SiS2-type beryllium chloride, +1% biaxial strain in the (100) plane by MACE-MPA-0+D3(BJ) (machine-learned potential) -> atomic volume 22.9 A^3/atom; vs expt.: unstrained BeCl2 (Ibam): volume 22.58 Å³/atom (diffraction)
titania [P3221, No. 154] by rev-vdW-DF2 -> atomic volume 16.9 A^3/atom; vs expt.: TiO2 (P42/mnm): volume 10.41 Å³/atom (diffraction)
V2MnGeP [P63/mmc, No. 194] by DFT-PBE -> atomic volume 13.6 A^3/atom
Bi4AsO4Br [C2/m, No. 12] by DFT-PBE -> atomic volume 20.1 A^3/atom